Simulation summary

pentaniobium trisilicide (#69), Co at the Si position (site 1 of 3), 1 in 12 by HSE -> D(E) averaged from about 0.4 eV below to about 0.4 eV above EF 0.327 states/eV per atom
BiAg4Ba2As3 (#115) by LDA (remark: doubtful) -> D(E) averaged from about 0.4 eV below to about 0.4 eV above EF 0.287 states/eV per atom
Bi2ScCa (#166) by GGA-PBEsol -> D(E) averaged from about 0.4 eV below to about 0.4 eV above EF 0.584 states/eV per atom
Y2CuS (P21/m) by GGA-PBEsol -> D(E) averaged from about 0.4 eV below to about 0.4 eV above EF 0.581 states/eV per atom
VMo3Se3Te5 (#156), neutral vanadium-on-Mo antisite (site 2 of 3), 36-atom cell by LDA -> D(E) averaged from about 0.4 eV below to about 0.4 eV above EF 0.396 states/eV per atom, spin polarisation in the vicinity of the Fermi level -7.78 %, net μ_spin per cell 2.629 Bohr magnetons, maximum spin magnetic moment on a single atom 1.140 Bohr magnetons
CoTi (#62) by LDA -> D(E) averaged from about 0.4 eV below to about 0.4 eV above EF 0.872 states/eV per atom
Al8Fe4Ca (#139) by vdW-DF-cx -> D(E) averaged from about 0.4 eV below to about 0.4 eV above EF 0.630 states/eV per atom, spin polarisation in the vicinity of the Fermi level -29.54 %, maximum spin magnetic moment on a single atom 1.548 Bohr magnetons; vs lab value: ordered moment = 0.714 μB (for Fe, 4 K, neutron powder diffraction)
Al2Pd5Np (#139), In at the Al position, 25% In by HSE (remark: not the ground state) -> D(E) averaged from about 0.4 eV below to about 0.4 eV above EF 0.256 states/eV per atom, spin polarisation in the vicinity of the Fermi level 8.02 %, net μ_spin per cell 7.985 Bohr magnetons, maximum spin magnetic moment on a single atom 3.684 Bohr magnetons
Al3AgSc3Ge2 (#157), neutral Sc-on-Al antisite, 27-atom cell by GGA-PBEsol -> D(E) averaged from about 0.4 eV below to about 0.4 eV above EF 0.588 states/eV per atom
Mn3Fe4Pd3Ni4 (P4mm), Cu substituting for Ni (site 4 of 4), 12.5% Cu by r²SCAN -> D(E) averaged from about 0.4 eV below to about 0.4 eV above EF 0.676 states/eV per atom, spin polarisation in the vicinity of the Fermi level -60.88 %, net μ_spin per cell 55.88 Bohr magnetons, maximum spin magnetic moment on a single atom 4.136 Bohr magnetons
In2Ni2Mg3 (#166), neutral Ni-on-Mg antisite (14-fold site), 28-atom cell by GGA-PBEsol -> D(E) averaged from about 0.4 eV below to about 0.4 eV above EF 0.377 states/eV per atom
Ti4SnSiN2 (P-6m2), neutral Sn-on-Ti antisite (site 2 of 2), 32-atom cell by GGA-PBEsol -> D(E) averaged from about 0.4 eV below to about 0.4 eV above EF 0.565 states/eV per atom
Pt4Rh4TiSc3Mg4 (#111) by HSE -> D(E) averaged from about 0.4 eV below to about 0.4 eV above EF 0.324 states/eV per atom
Y2AgAl8 (P4/mmm), neutral Ag-on-Al antisite (site 3 of 3), 33-atom cell by r²SCAN -> D(E) averaged from about 0.4 eV below to about 0.4 eV above EF 0.282 states/eV per atom
PdAl2 (Fm-3m), Ti substituting for Al, 1 in 32 by MS1 (remark: doubtful) -> D(E) averaged from about 0.4 eV below to about 0.4 eV above EF 0.378 states/eV per atom
Zn5AgAu8 (#82) by HSE12 -> D(E) averaged from about 0.4 eV below to about 0.4 eV above EF 0.227 states/eV per atom